First-principles data

## Ni2InGa2 [P-3m1, trigonal], (0001) surface, spin polarisation off
r²SCAN results
E_surf: 1.08 J/m2

## UPtAl [P-62m, hexagonal]
r²SCAN results
largest site-resolved magnetic moment: 2.16 μ_B
spontaneous magnetization: 0.00 T
magnitude of the spin polarisation of the Fermi-level density of states: 0.0 %
ferromagnetic stabilization energy relative to the lowest competing magnetic order: -5 meV per magnetic atom
observed: ordered moment 1.18 μB (for U, 2 K, polarised neutron diffraction in 9.6 T), saturation moment per atom 0.46 μB (magnetisation along the easy c axis)

## Sc3RuOs2P3 [Amm2, orthorhombic], (102) surface
RPBE results
E_ads(N) from RPBE: -0.50 eV

## ZrCu4In [F-43m, cubic]
r²SCAN results
mass per unit volume: 8.76 g/cm³
energy relative to competing phases: 28 meV per atom
cohesive energy (E_coh): 4.10 eV atom⁻¹
N(EF): 0.55 per eV per atom

## Lu2NiSi [Amm2]
GGA-PBE results
formation energy from the elements: -0.65 eV atom⁻¹

## YMgIn [P-62m]
GGA-PBE results
mass per unit volume: 4.92 g/cm³
energy relative to competing phases: -88 meV per atom
cohesive energy (E_coh): 3.09 eV atom⁻¹
N(EF): 0.16 per eV per atom

## LiThCu2P2 [P-3m1, trigonal], (0001) surface, alternate slab termination
r²SCAN results
E_surf: 0.55 J/m2

## Sr4TiTe2O12 [P4/m]
r²SCAN results
mass per unit volume: 5.66 g/cm³
energy relative to competing phases: 38 meV per atom
cohesive energy (E_coh): 5.13 eV atom⁻¹